Calculated properties

When Nb5Ga3 (I4/mcm) is measured, the formation enthalpy is -212 kJ/mol (give or take 0.018, by direct synthesis calorimetry). According to r²SCAN, Nb5Ga3 intermetallic in I4/mcm has an E_form of -0.41 eV per atom.
According to vdW-DF3-opt2, Bi12GeO20 in I23 has an E_form of -1.41 eV per atom.
Experiment gives VB2 (P6/mmm) a formation enthalpy of -48.7 kcal/mol (298 K). According to r²SCAN, AlB2-type VB2 in P6/mmm has an E_form of -0.77 eV per atom.
As measured, NbB2 (P6/mmm) has a formation enthalpy of -246.9 kJ/mol (hexagonal). According to B3LYP, AlB2-type NbB2 in P6/mmm has an E_form of -0.65 eV per atom.
As measured, RbBr (Fm-3m) has a formation enthalpy of -395 kJ/mol (298 K). According to HSE06+D3, NaCl-type RbBr has an E_form of -1.97 eV per atom.
According to GGA-PBEsol, nickel tantalum oxide (NiTa2O6) in P42/mnm has an E_form of -2.40 eV per atom.
At the rev-vdW-DF2 level, Hf3Si2 in P4/mbm shows an E_form of -0.79 eV per atom.
According to optB86b-vdW, Nb2SnC MAX phase has an E_form of -0.50 eV per atom.
At the HSE level, half-Heusler LiZnP shows an E_form of -0.65 eV per atom.
In experiments on AgI (F-43m), the formation enthalpy is -14.91 kcal/mol (zinc blende (γ)). According to BLYP, AgI in F-43m has an E_form of -0.35 eV per atom.
As measured, PbSe (Fm-3m) has a formation enthalpy of -24.6 kcal/mol (298 K). At the MS2 level, rock-salt PbSe in Fm-3m shows an E_form of -0.51 eV per atom.
In experiments on Cu2ZnSnS4 (I-4), the formation enthalpy is -0.6058 eV/atom. According to r²SCAN, kesterite-type Cu2ZnSnS4 has an E_form of -0.57 eV per atom.
Experiment gives TeCl4 (C2/c) a formation enthalpy of -324 kJ/mol (298 K). At the PET-OMat (a learned potential that was trained on PBE), at its own relaxed structure and not DFT's level, TeCl4 in C2/c shows an E_form of -0.61 eV per atom.
At the BEEF-vdW level, CsCl-type TmCd shows an E_form of -0.28 eV per atom.
At the DFT-LDA level, ScCu2 intermetallic in I4/mmm shows an E_form of -0.27 eV per atom.
Experimentally, ErPt2 (Fd-3m) has a formation enthalpy of -323.3 kJ/mol (powder, direct synthesis calorimetry). According to rVV10, ErPt2 in Fd-3m has an E_form of -1.07 eV per atom.
At the OFR2 level, skutterudite CoAs3 shows an E_form of -0.36 eV per atom.
As measured, TaAl3 (I4/mmm) has a formation enthalpy of -95.3 kJ/mol (298 K, Knudsen effusion mass spectrometry). At the RPA level, D022 TaAl3 (on the r2SCAN structure) shows an E_form of -0.35 eV per atom.
Experimentally, Co2Si (Pnma) has a formation enthalpy of -28 kcal/mol, or -0.405 eV/atom (298 K). According to BEEF-vdW, alpha-Co2Si has an E_form of -0.39 eV per atom.
At the LAK level, orthorhombic AgNbO3 in Pbcm shows an E_form of -2.21 eV per atom.
At the BEEF-vdW level, Heusler Ru2HfSn shows an E_form of -0.62 eV per atom.
At the HSE level, Ti2InC MAX phase shows an E_form of -0.79 eV per atom.
When NiP2 (C2/c) is measured, the formation enthalpy is -40 kcal/mol (298 K). According to GGA-PBEsol, monoclinic NiP2 has an E_form of -0.43 eV per atom.
According to HSEsol, cesium mercury tin sulfide (Cs2HgSn3S8) in P212121 has an E_form of -0.70 eV per atom.